Sc4Ru2GaSn [R-3m], Pb substituting for Sn, 1 in 4 / mBEEF / density of states within about 0.4 eV of the Fermi level 0.497 states/eV per atom
C8MoSi7 [I-4m2], neutral C antisite on the Si site (C_{Si}) (site 2 of 2), supercell size: 32 atoms / DFT (r2SCAN) / density of states within about 0.4 eV of the Fermi level 0.083 states/eV per atom / spin polarisation near the Fermi level 42.90 % / net spin moment of the cell 3.978 μB / largest spin moment on one atom 1.115 μB
cobalt boride (Co2B) [I4/mcm] / DFT (PBEsol) / density of states within about 0.4 eV of the Fermi level 1.057 states/eV per atom / spin polarisation near the Fermi level -47.67 % / largest spin moment on one atom 0.962 μB [measured: ordered moment = 0.76 μB (tetragonal I4/mcm, for Co, magnetization)]
intermetallic NbRhCoGa [I-4m2], neutral Nb antisite on the Rh site (Nb_{Rh}), supercell size: 32 atoms / N12 / density of states within about 0.4 eV of the Fermi level 0.664 states/eV per atom
intermetallic RuCo2NiAl4 [C2], Ir atom occupying a Ru lattice site (Ir_{Ru}), on 1 of 4 sublattice sites / DFT (r2SCAN) (remark: doubtful: the cells may be in different spin or electronic states, so their differences needn't come from the stated change) / density of states within about 0.4 eV of the Fermi level 0.291 states/eV per atom / spin polarisation near the Fermi level 25.93 % / net spin moment of the cell 3.307 μB
strontium nickel tin antimonide (Sr2Ni4SnSb3) [P-4m2] / DFT (PBEsol) / density of states within about 0.4 eV of the Fermi level 0.586 states/eV per atom
intermetallic Y5Ru2Au [Fmmm], Ni atom occupying an Au lattice site (Ni_{Au}), on 1 of 4 sublattice sites / optB88-vdW / density of states within about 0.4 eV of the Fermi level 0.812 states/eV per atom
intermetallic Mg3ZrAu2 [Pmc2_1], neutral vacancy on the Mg sublattice (V_{Mg}) (next to 5 Au and 8 Mg), supercell size: 24 atoms / DFT (PBEsol) / density of states within about 0.4 eV of the Fermi level 0.527 states/eV per atom